Computed values

Calculations on Al4Ni2Mo3 [C222, orthorhombic] with EAM (force field) yield a cell volume per atom of 16 Å³/atom.
With MACE-MPA-0 (machine-learned potential), we obtain for SnHfZr2Te8 [P2/m, monoclinic] a cell volume per atom of 35 Å³/atom.
Calculations on Si3Ge2C3 [Cmm2] (+1.5% biaxial strain in the (001) plane) with DFT-PBE yield a cell volume per atom of 14 Å³/atom.
Calculations on PtZnO3 [Cmcm, orthorhombic] (at 6 GPa) with SevenNet-l3i5 (machine-learned potential) yield a cell volume per atom of 10 Å³/atom.
Calculations on LiFeP [P4/nmm] (+4.5% uniaxial strain along [110]) with PET-OMAD-S (machine-learned potential) yield a cell volume per atom of 13 Å³/atom.
Calculations on RuTi2LaO6 [Cm, monoclinic] with DFT-PBEsol yield a cell volume per atom of 12 Å³/atom.
With DFT-r2SCAN, we obtain for tetragonal chalcocite (Cu2S) (+0.5% uniaxial strain along [110]) a cell volume per atom of 15 Å³/atom. Measurements on unstrained Cu2S (P43212) find a volume of 15.02 Å³/atom (diffraction).
With DFT-PBE, we obtain for Ti2PbCaO6 [P4/mmm, tetragonal] a cell volume per atom of 12 Å³/atom.
With GFN1-xTB (tight binding), we obtain for Al3Ga2NP4 [Cm, monoclinic] a cell volume per atom of 20 Å³/atom.
Calculations on graphite (C) [P63/mmc] with GFN1-xTB (tight binding) yield a cell volume per atom of 9 Å³/atom. As measured, it has a volume of 8.82 Å³/atom (diffraction).
Calculations on Mo2Fe [P-3m1, trigonal] (P-3m1 order with 50% unlike pairs) with DFT-PBEsol yield a cell volume per atom of 14 Å³/atom.
With DFT-r2SCAN, we obtain for Mg2AsH [P4/mmm, tetragonal] a cell volume per atom of 16 Å³/atom.
With PBE+D3(BJ), we obtain for delta-HAlO2 [Pnnm, orthorhombic] a cell volume per atom of 7 Å³/atom. In the lab, HAlO2 (Pnma) shows a volume of 7.37 Å³/atom (diffraction).
Calculations on ZnHgMg2O4 [P4mm, tetragonal] with DFT-PBEsol yield a cell volume per atom of 11 Å³/atom.
With PBE+U, we obtain for AlCrNiO4 [Imma, orthorhombic] a cell volume per atom of 10 Å³/atom.
Calculations on Ga2AlP3 [P3m1] with DFT-PBE yield a cell volume per atom of 21 Å³/atom.
Calculations on MnNaGeO4 [Cmcm, orthorhombic] with PBE+U yield a cell volume per atom of 12 Å³/atom.
With DFT-PBEsol, we obtain for Sn2Co2CuAg3 [Amm2, orthorhombic] a cell volume per atom of 16 Å³/atom.
With DFT-PBEsol, we obtain for Al5P3AsSb [R3m, rhombohedral] (remark: doubtful: it relaxed to a cell whose proportions differ from the given one's by over 8%) a cell volume per atom of 23 Å³/atom.
Calculations on V5Na3O14 [P31m, trigonal] with PBE+U yield a cell volume per atom of 15 Å³/atom.
With PET-OMat-S (machine-learned potential), we obtain for ordered InP0.5Sb0.5 [R3m, rhombohedral] a cell volume per atom of 31 Å³/atom.
Calculations on MoTaTi2Si4 [Pmm2, orthorhombic] with vdW-DF-cx yield a cell volume per atom of 15 Å³/atom.
With DFT-PBEsol, we obtain for ordered In1.5Ga0.5O3 [R3, rhombohedral] (+0.8% biaxial strain in the (10-10) plane) a cell volume per atom of 12 Å³/atom.
With vdW-DF-cx, we obtain for GeBi4Te7 [P-3m1] a cell volume per atom of 33 Å³/atom.
Calculations on Bi2Se3 [Pnma, orthorhombic] (-4.5% biaxial strain in the (010) plane) with PBE+D3(BJ) yield a cell volume per atom of 26 Å³/atom. In the lab, unstrained Bi2Se3 (Pnma) shows a volume of 28.11 Å³/atom (diffraction).
Calculations on cinnabar-type HgSe with r2SCAN+D3(BJ) yield a cell volume per atom of 26 Å³/atom. In the lab, HgSe (F-43m) shows a volume of 28.15 Å³/atom (diffraction).
Calculations on In2NAs [P3m1] (+0.5% biaxial strain in the (0001) plane) with PBE+D3 yield a cell volume per atom of 22 Å³/atom.
With DFT-PBEsol, we obtain for Cu3NaO2 [R-3m, rhombohedral] (at 10 GPa) a cell volume per atom of 13 Å³/atom.
With rigid-ion Morse (force field), we obtain for SnAl2CaO6 [R32, rhombohedral] (at 15 GPa) a cell volume per atom of 9 Å³/atom.
With rev-vdW-DF2, we obtain for ordered SnS0.5Se0.5 [Amm2, orthorhombic] (-1% biaxial strain in the (001) plane) a cell volume per atom of 25 Å³/atom.
With SevenNet-0 (machine-learned potential), we obtain for Ge2STe [Cm] (-2.4% uniaxial strain along [100]) (remark: doubtful: it relaxed to a cell whose proportions differ from the given one's by over 8%) a cell volume per atom of 26 Å³/atom.
With LAK, we obtain for Al [Fm-3m] a cell volume per atom of 16 Å³/atom. When it is measured, the volume is 16.41 Å³/atom (diffraction).